Calculated properties

FeSn₃Ge₈Te₁₂ (P1, #1); r²SCAN+rVV10; density 6.16 g/cm³; energy above competing phases 70 meV/atom; cohesive energy 3.30 eV/atom; states at Fermi level 0.00 per eV per atom
Ca₄As₂S (I-42d, #122); r²SCAN+rVV10; calculated band gap 2.00 eV
ErAgSb₂ (P4/nmm, #129); r²SCAN+rVV10 (remark: 4f moments left out); magnetic moment 0.00 μB per atom; vs observed: saturation moment per atom = 1.95 μB (in a saturating field, along c, 2 K, SQUID magnetometry)
Ga₂SbP (I-42d, #122); r2SCAN; shear modulus 45 GPa; Young's modulus 110 GPa
Al8Sb7N (F-43m); r2SCAN; density 4.28 g/cm³; energy above competing phases 251 meV/atom; cohesive energy 3.40 eV/atom; states at Fermi level 0.17 per eV per atom
Nb₃SiTe₆ (Pnma, #62); r²SCAN+rVV10 (remark: the magnetic order is undecided); largest atomic moment 0.17 μB; magnetisation 0.02 T; size of the spin polarisation at Fermi level 8 %; lead of parallel spins over the best other order 0.0 meV per magnetic atom
Ba3Au4Ga4 (Immm), (103) surface; r2SCAN; work function 2.60 eV
Fe₄CoAl₅ (P4/mmm, #123); r2SCAN; shear modulus 98 GPa; Young's modulus 240 GPa
BeHgSi₂As₄ (I-4, #82); HSE06; volume 21.3 Å³ per atom
(110) KAg₂Te₂ surface (P2₁/m, #11); r²SCAN+rVV10; surface energy 0.47 J/m²
CaPdSn (Pnma), neutral Sn vacancy; r2SCAN; change of the net moment by a vacancy 0.00 μB
wurtzite-stannite Ag₂ZnGeS₄; HSE06; energy of the cheapest swap of two unlike atoms 0.45 eV
Ca₈CrGe₇O₂₄ (P-1, #2); r²SCANh; density 5.11 g/cm³; energy above competing phases 76 meV/atom
Al₂Te₅ (I4/m, #87); r²SCAN+rVV10; formation energy -0.39 eV per atom
HfIn (P4/mmm, #123); r²SCAN+rVV10; shear modulus 63 GPa; Young's modulus 158 GPa
Li₂TiO₃ (C2/c, #15); the study of doping limits (r²SCAN, against HSE06's band edges); n-type doping limit below the conduction-band bottom -0.21 eV